First-principles data

compound	space group	case	method	remark	result	expt.
ScTiTaO6	P-31c, #163	-	DFT-HSE06	-	volumetric mass density 5.991 g/cc; mean nearest-neighbor separation 1.979 Å; cell parameter a 5.095 Å; lattice constant c 9.117 Å; mean bond length between the Sc site and its 6 nearest neighbours 2.157 Å	-
Y4AuAsSe2	P2/m, #10	-	DFT-r2SCAN	-	cell parameter a 7.133 Å; b-axis length 4.055 Å; lattice constant c 7.222 Å; volumetric mass density 6.590 g/cc; mean nearest-neighbor separation 2.896 Å; interaxial angle β in the conventional cell 108.7 °	-
BaSrScTiO6	F-43m	-	DFT-PBEsol	-	incompressibility 154 GPa	-
SrZn2Sb2	P-3m1, #164	under uniaxial strain of +1.2% in the [1-100] direction	PET-MAD-S 1.6 (machine-learned potential)	-	volume 27.3 Å^3/atom	unstrained SrZn2Sb2 (P-3m1): volume = 27.06 Å³/atom (diffraction)
MgSbTe2I	C2/m, #12	-	PBEsol+D3	doubtful: it includes the strain energy of another functional's geometry	E_form -0.63 eV atom⁻¹	-
IrGe	P21/c	on the lattice of IrSi	DFT-r2SCAN	-	mean nearest-neighbor separation 2.419 Å; mean bond length between the Ge site and its 8 nearest neighbours 2.554 Å	-
AuZnGa2	Cmcm, #63	-	DFT-r2SCAN	-	volume 17.4 Å^3/atom	-
TaW4MoP6	P3m1	-	DFT-PBEsol	-	E_form 0.03 eV atom⁻¹	-